Computed values

Experimentally, unstrained Y (P63/mmc) has a volume of 33.18 Å³/atom (diffraction). At the PBEsol level, hcp Y in No. 194 (+1.5% isotropic strain within the (11-20) plane) shows an atomic volume of 32.0 Å³/atom.
Measurements on Ta2C (P-3m1) find a volume of 13.77 Å³/atom (293 K, diffraction). At the r2SCAN level, alpha-Ta2C shows an atomic volume of 13.8 Å³/atom.
In the lab, ZrC (B1, Fm-3m) at ambient pressure shows a shear modulus of 178 GPa (300 K). In the lab, ZrC (Fm-3m) at ambient pressure shows a Young's modulus of 400 GPa (ceramic, typical value), a C12 of 98.7 GPa (single crystal, 298 K, carbon-deficient, ZrC0.89 to ZrC0.94) and a Poisson's ratio of 0.19 (298 K). In the lab, ZrC (cubic, Fm-3m) at ambient pressure shows a C11 of 472 GPa (single crystal, 298 K). In the lab, ZrC (rock salt, Fm-3m) at ambient pressure shows a C44 of 159.3 GPa (single crystal). At the PET-OMAD-S (machine-learned potential) level, rock-salt ZrC in No. 225 (at 12 GPa) shows a modulus of rigidity (Hill average) of 161.6 GPa, a VRH Young's modulus of 401.0 GPa, a second-order elastic constant C11 of 582.5 GPa, a second-order elastic constant C12 of 95.69 GPa, a second-order elastic constant C44 of 122.1 GPa and a Poisson's ratio (Hill) of 0.241.
At the r2SCAN level, rhombohedral LiNCO in No. 160 shows an atomic volume of 10.6 Å³/atom.